Computed values

According to DFT (LDA), an orthorhombic MgZn2O3(010) slab (space group Pmn21, no. 31) (thickness t = 9.6 Å) has an electron affinity of 3.96 eV.
At the DFT-PBEsol level, a monoclinic Fe2Pd8Al(001) slab (space group C2/m, no. 12) (thickness t = 17.4 Å) shows a net moment of 0.73 μB per atom.
At the DFT-HSE06 level, substitutional Se on the Sb site (site 3 of 3) in rhombohedral ordered In0.2Ga0.8As0.4Sb0.6 (space group R3m, no. 160) (1 in every 9 substituted) (remark: doubtful: it includes the strain energy of another functional's geometry) shows a substitution energy of 0.20 eV.
At the DFT (LDA) level, orthorhombic Hf5CdSi4 (space group Imma, no. 74) (far configuration) shows a density of states within about 0.4 eV of the Fermi level of 0.538 states/eV per atom.
As measured, CuRh2O4 (tetragonally distorted spinel, I41/amd) has an ordered moment of 0.56 μB (powder, for Cu, 4 K, neutron scattering). At the HISS level, CuRh2O4 (space group Fd-3m) (remark: doubtful: this method may have relaxed the cell to another structure than the given one) shows a largest spin moment on one atom of 0.801 μB.
According to DFT-HSE06, a monoclinic CdBiS2Cl(110) slab (space group C2/m, no. 12) (thickness t = 11.3 Å) has a theoretical band gap of 2.97 eV.
At the DFT (LDA) level, an orthorhombic CaInClBr2(100) slab (space group Cmcm, no. 63) (thickness t = 8.5 Å) shows an ionization potential of 5.97 eV.
At the HSEsol level, a two-dimensional (2D) nanosheet of monoclinic Hf2ZrS4Se2 (space group C2, no. 5) (layer count 2) shows an ionization potential of 6.67 eV.
According to DFT-r2SCAN, neutral H at an interstitial site in rhombohedral Ba2AuP (space group R-3m, no. 166) (28-atom simulation cell) has a largest shift of a host atom of 0.129 Å.
According to DFT-r2SCAN, a neutral As vacancy in monoclinic B2PAs (space group Cm, no. 8) (+1.2% biaxial strain in the (10-10) plane (cubic {211}), 36-atom supercell, referenced to the pure elements) (remark: doubtful: it includes the strain energy of another functional's geometry) has a defect formation energy of 5.31 eV.
According to AM05, a neutral Ga-on-As antisite (site 1 of 6) in In6GaPAs6 (space group R3m) (42-atom cell) has a theoretical gap between filled and empty levels of 0.000 eV.
According to DFT-r2SCAN, a neutral Rh-on-Sn antisite in YRh5SnP2 (space group P4/mmm) (36-atom cell, from the pure elements) has a defect formation energy of 2.85 eV.
At the MACE-MPA-0 (machine-learned potential) level, hexagonal Sc3ZnAl3Si2 (space group P-62m, no. 189) (remark: without LO-TO splitting) shows a top optical phonon of 332 cm⁻¹.
At the DFT-PBEsol level, a neutral Pt vacancy in hexagonal Rh5Pt (space group P-62m, no. 189) (36-atom simulation cell) shows a density of states within about 0.4 eV of the Fermi level of 1.670 states/eV per atom.
According to r2SCAN+SOC, a neutral Se vacancy in Sc4SeS3 (space group Cmmm) (32-atom cell, from the pure elements) (remark: doubtful: it includes the strain energy of another functional's geometry) has a defect formation energy of 3.82 eV.
According to DFT-r2SCAN, substitutional Zr on the Hf site (next to 1 C and 5 N) in tetragonal Hf2Ti3CN4 (space group I4mm, no. 107) (x_Zr = 10%) has a density of states within about 0.4 eV of the Fermi level of 0.358 states/eV per atom.
According to DFT-PBEsol, a trigonal SrIrGaO6(11-20) slab (space group P312, no. 149) (thickness t = 7.7 Å) has a work function of 5.87 eV.
At the DFT-PBEsol level, a neutral Al vacancy (site 3 of 4) in monoclinic ordered In0.375Ga0.125Al0.5N (space group Pm, no. 6) (pure-element reservoirs, 32-atom supercell) shows a defect formation energy of 9.21 eV.
At the DFT-PBEsol level, Cr substituting for V in VPt9Pd2 (space group P4/mmm) (1 in 4) shows a density of states within about 0.4 eV of the Fermi level of 1.272 states/eV per atom, a spin polarisation near the Fermi level of 7.29 % and a largest spin moment on one atom of 2.643 μB.
According to HSE12s, MgIrRhAl (space group F-43m) has a density of states within about 0.4 eV of the Fermi level of 0.228 states/eV per atom.
According to HSE06+D3(BJ), monoclinic Pt3S3Te2Se (space group Cm, no. 8) has a density of states within about 0.4 eV of the Fermi level of 0.142 states/eV per atom and an energy of mixing from PtSSe and PtSTe in the Cm structure of -14.67 meV/atom.
According to DFT-PBEsol, the (110) surface of Ru2RhPt (space group P4mm) (7.6 Å film) has a work function of 5.25 eV.
At the DFT-r2SCAN level, substitutional Y on the Ag site in delafossite AgAlO2 (space group R-3m, no. 166) (x_Y = 14.3%) shows a lattice constant a of 2.892 Å, a lattice constant c of 18.80 Å, a mean distance from the doped site to its 2 nearest neighbours of 2.170 Å and a change in volume per atom of 3.139 %.
At the DFT-PBEsol level, a tetragonal CoAu8(100) slab (space group I4/mmm, no. 139) (thickness t = 8.7 Å) (remark: not the ground state; doubtful) shows a density of states within about 0.2 eV of the Fermi level of 0.813 states/eV per atom, a spin polarisation near the Fermi level of -59.40 % and a largest spin moment on one atom of 1.860 μB.
At the DFT-r2SCAN level, a neutral La vacancy in monoclinic LaZnHfAs3 (space group P21/m, no. 11) (24-atom simulation cell) shows a mean outward shift of the defect site's first shell of neighbours of 0.004 Å and a largest shift of a host atom of 0.134 Å.
According to r2SCAN+rVV10, substitutional Cl on the S site (site 2 of 3) in trigonal TiMn2S6 (space group P-3m1, no. 164) (1 in every 24 substituted) has a substitution energy of -0.54 eV.
According to DFT-r2SCAN, cubic ZrCo4Pd (space group F-43m, no. 216) has a density of states within about 0.4 eV of the Fermi level of 1.023 states/eV per atom, a spin polarisation near the Fermi level of -63.06 % and a largest spin moment on one atom of 1.819 μB.
At the HISS level, Zn substituting for Ni in MnNi2Al4 (space group R-3m) (1 in 8) shows a largest spin moment on one atom of 3.868 μB.
According to BEEF-vdW, a neutral Ga antisite on the Al site (site 3 of 3) in tetragonal Ba2Ga3Al4Ge (space group P-4m2, no. 115) (40-atom simulation cell) has a density of states within about 0.4 eV of the Fermi level of 0.279 states/eV per atom.
At the DFT-HSE06 level, an orthorhombic Sr3MgIn(001) slab (space group Cmcm, no. 63) (thickness t = 8.7 Å) (remark: doubtful: it includes the strain energy of another functional's geometry) shows a surface energy of 0.50 J/m².
At the HSEsol level, a trigonal ZrNi3Zn2(10-10) slab (space group P-3m1, no. 164) (thickness t = 10.8 Å) shows a density of states within about 0.2 eV of the Fermi level of 0.429 states/eV per atom.
According to DFT-HSE06, P substituting for N (next to 1 Ga and 3 In) in InGaNAs (space group Cm) (1 in 8) has a density of states within about 0.4 eV of the Fermi level of 0.080 states/eV per atom.